Simulation summary

When double perovskite Cs$_{2}$CuInBr$_{6}$ is calculated with HSE06+D3(BJ), the computed smallest direct gap is 0.395 eV.

We ran HSE03 on trigonal S1 Se1 Sn1 (P3m1) and found that its computed smallest direct gap is 1.400 eV.

Experiment gives GaAs (F-43m) a band gap of 1.43 eV (bulk). We ran GW (G0W0@PBE) on wurtzite gallium monoarsenide and found that its computed smallest direct gap is 0.573 eV.

We ran hybrid DFT (HSE06) on orthorhombic ordered Ga$_{0.25}$Al$_{0.75}$P$_{0.75}$As$_{0.25}$ (Pmm2) and found that its computed smallest direct gap is 2.259 eV.

We ran HSE03 on tetragonal ordered PbZr$_{0.5}$Ti$_{0.5}$O$_{3}$ (P4/mmm) and found that its computed smallest direct gap is 2.660 eV.

When SbTeI (P21/c) is calculated with HSE06@PBE, the computed smallest direct gap is 1.417 eV.

When rhombohedral Be1 Hg3 Mg3 S7 (R3m) is calculated with DFT-PBE, the computed smallest direct gap is 0.712 eV.

When SiGe5N8 (Pm) is calculated with HSE03, the computed smallest direct gap is 3.789 eV.

Measurements on unstrained GaS (P63/mmc) find a smallest direct gap of 2.83 eV (single crystal, 298 K, peak position, possibly excitonic, reflection peak). When hexagonal gallium monosulfide (biaxially strained by +4.5% in the (0001) plane) is calculated with DFT (LDA), the computed smallest direct gap is 0.436 eV.

When unstrained SiO2 (P42/mnm) is measured, the optical gap is 8.75 eV (single crystal, 290 K, optical absorption threshold). We ran LAK on orthorhombic silicon(IV) oxide (C222$_{1}$) ([001] axis strained uniaxially by +2%) and found that its computed smallest direct gap is 5.993 eV.

When alpha-BeI2 (Ibam) (+1.6% uniaxial strain along [001]) is calculated with vdW-DF-cx, the computed smallest direct gap is 3.991 eV.

We ran HSE06@PBE on SnSiO4 (Pc) (+2% biaxial strain in the (001) plane) and found that its computed smallest direct gap is 4.334 eV.